At the rev-vdW-DF2 level, cubic Mg2ScPd (space group #216) shows a cell volume per atom of 19 Å³/atom. At the PBEsol+D3(BJ) level, tetragonal CaLiSn (space group #139) shows an electronic DOS in a window of about ±0.2 eV centered on the Fermi energy of 0.594 states/eV per atom. According to HISS+SOC, orthorhombic CaPb2F6 (space group #71) has a calculated min. direct gap of 6.423 eV. According to r2SCAN, tetragonal Mg2Hg3Te5 (space group #119) has a density of 6.150 g/cm3, an average nearest-neighbor distance of 2.816 Å, a unit cell dimension a of 4.637 Å, a lattice parameter c of 32.37 Å and a mean distance between the magnesium site and the 4 closest atoms of 2.798 Å. At the r2SCAN level, hexagonal Zr6ZnP2 (space group #189) shows a phonon resistivity ρph perpendicular to c at T = 300 K of 94.53 μΩ-cm, a c-axis electron-phonon resistivity at 300 K of 35.52 μΩ-cm, a λ of 0.410 and a mean free path le of conduction electrons at 300 K of 3.664 nm. At the r2SCAN level, ZrIrCuIn (space group F-43m) shows a formation enthalpy of -0.5 eV per atom. At the r2SCAN level, hexagonal Au3Ni2In (space group #187) shows a formation enthalpy of 0.1 eV per atom. At the rev-vdW-DF2 level, K2HfCl2I4 (space group C2/m) shows a cell volume per atom of 36 Å³/atom. According to r2SCAN, tetragonal MoTi8 (space group #139) has a density of 5.207 g/cm3, an average nearest-neighbor distance of 2.726 Å, a unit cell dimension a of 9.751 Å, a lattice parameter c of 3.212 Å and a mean distance between the titanium site and the 14 closest atoms of 2.999 Å. At the r2SCAN level, hexagonal Mg3BN3 (space group #176) shows a unit cell dimension a of 6.028 Å, a lattice parameter c of 4.465 Å, a density of 2.972 g/cm3, an average nearest-neighbor distance of 1.737 Å, a minimum distance from N to its nearest neighbors of 1.501 Å and a d_max from N to its first coordination shell of 1.501 Å. Measurements on Mg3BN3 (hexagonal, Mg3BN3(I), low-pressure phase, P63/mmc) find a density of 2.4 g/cm³ (calculated from lattice parameters). According to SG4, Mg5PdAl (space group P4/mmm) has a calculated Eg of 0.0 eV. According to optB88-vdW, FeB-type MnB ((100)-plane biaxial strain: +2%) has a net magnetic moment μ of 0.9 μB/atom. In experiments on unstrained MnB (Pnma), the saturation moment per atom is 0.93 μB (VSM).